- CuSeS (100) (Pca21, orthorhombic), 6.0 Å thick film: DFT-PBE specific surface energy 0.17 J m-2
- WGeSi, (010) film, ~8 Å slab cut parallel to {001} of the tetragonal parent structure, with Pt occupying the outermost Ge sites: DFT (LDA) mean density of states in a window of roughly ±0.2 eV centred on EF 0.682 states/eV per atom
- ferroelectric lithium tantalate: DFT-PBEsol computed VBM–CBM gap 3.70 eV; vs experiment: band gap = 4.6 eV
- Mo2Nb (100) (Fmmm, orthorhombic), 7.9 Å thick film: DFT-PBEsol specific surface energy 3.41 J m-2
- D019 Co3Nb (0001), 4.1 Å thick film: RPBE vacuum work function 4.52 eV
- MoSSe (Pnma): DFT (LDA) computed VBM–CBM gap 0.83 eV; vs experiment: MoSSe (Janus 1H monolayer, P3m1): optical gap = 1.75 eV (monolayer, 77 K, photoluminescence)
- ordered Ta1.5Nb1.5P2N (C2, monoclinic): DFT-PBE mass per unit volume 9.382 g/cm3, mean nearest-neighbour distance 2.410 Å, unit-cell edge length a 4.543 Å, unit cell dimension b 11.18 Å, unit-cell edge length c 7.153 Å, angle β between the conventional lattice vectors a and c 108.5 deg
- Janus SnSSe (P3m1, trigonal), sheet, 3 layers thick: LDA (VWN) (remark: doubtful: it includes the strain energy of another functional's geometry) cleavage energy 0.21 J m-2
- Co2Fe2Mn (Immm, orthorhombic): MEAM (force field) lowest q = 0 optical phonon frequency ν_opt (minus sign if imaginary) 54.62 cm⁻¹
- Pd2Rh, (0001) film, slab thickness ca. 14 Å, Miller indices {111} in the underlying cubic lattice, Ni substitution at the outermost Pd positions: DFT-PBE computed VBM–CBM gap 0.00 eV
- Sn3Zr3N8 (R-3m, rhombohedral): DFT-PBE formation energy -0.55 eV atom⁻¹
- NiSi (Pmmn), Al substituting for Si, 1 in 16: DFT-r2SCAN substitutional energy -0.43 eV